compound	space group	case	observed	method	remark	calculated band gap [eV]
SnZnY2(010) surface	P21/m	t_film = 4.2 Å	-	HSE06	-	0.00
Pt5Ag	P4/mmm	(110) surface, 9.8 Å film	-	LDA	-	0.00
Ca2CuO2Cl2	I4/mmm	(100) surface, 9.6 Å film	bulk Ca2CuO2Cl2 (I4/mmm): band gap = 2.0 eV (single crystal, 77 K, scanning tunnelling spectroscopy)	HSE06	-	0.00
PtCoSe4	P2/m	2D sheet, layer count 2	-	optPBE-vdW	-	0.00
TiZrS2Se2	-	2D sheet	-	PBEsol	-	0.00
eta-AuSn4	Ccce	(010) surface, 5.9 Å film	-	HSEsol	-	0.00
FeF2 (iron(II) fluoride)	C2/m	(110) surface plane, t_film = 12.0 Å	-	r2SCAN	not the ground state	0.42
ordered Hf0.5Ti0.5Ag(110) surface	P4mm	t_film = 9.4 Å	-	r2SCAN	-	0.00
NiMnBaP2	I-4m2	-	-	HSE06	-	0.00
BiFr2F6	-	thin film exposing the (10-11) face, ~8 Å thick, indexed on the ordered crystal's axes, outermost F replaced by Cl	-	HSE06	-	0.00
CaHgO2	P63/mmc	(11-20) surface, 8.9 Å film	-	LDA	-	1.98
AcFBrI	R3m	sheet, 3 layers	-	r2SCAN+D3(BJ)	-	3.90
Ta2MnF12	P-1	2D sheet, layer count 2	-	HSE06	-	5.40
NiTa8(100) surface	I4/mmm	t_film = 9.5 Å	-	PBEsol	-	0.00
Ga2Al3P3Sb2	Imm2	(100) surface, 8.1 Å film	-	HSE06	-	1.74
FeCuSb(100) surface	P4/nmm	t_film = 7.7 Å	-	HSE06	-	0.00